{"formula": "ZnCl2", "case": "freestanding sheet, -2% biaxial strain in its plane", "xc": "PBE", "minimum optical phonon frequency ω_min at the Γ point (imaginary modes negative) [cm⁻¹]": 113.2}
{"formula": "Bi5SbSe4Te5", "sg": "Cm", "case": "+2.4% biaxial strain in the (001) plane, other dimensions held", "xc": "PBE+D3(BJ)", "computed Eg [eV]": 0.16}
{"formula": "rhombohedral ZnGeAs2", "sg": "R3m, No. 160", "case": "+5.4% shear strain between [1-100] and [0001]", "xc": "r2SCAN", "remark": "doubtful: the k-mesh, or the interpolation on it, may be too coarse", "near-Fermi-level density of states (DOS, window half-width ≈ 0.2 eV) [states/eV per atom]": 0.125}
{"formula": "Sr3Fe2O5Cl2", "sg": "I4/mmm", "xc": "PBE", "near-Fermi-level density of states (DOS, window half-width ≈ 0.4 eV) [states/eV per atom]": 0.284, "spin polarisation near the Fermi level [%]": -27.15, "maximum local spin moment [Bohr magnetons]": 3.586, "expt.": "ordered moment = 4.4 μB (for Fe, at a low temperature, by neutron diffraction, on a powder)"}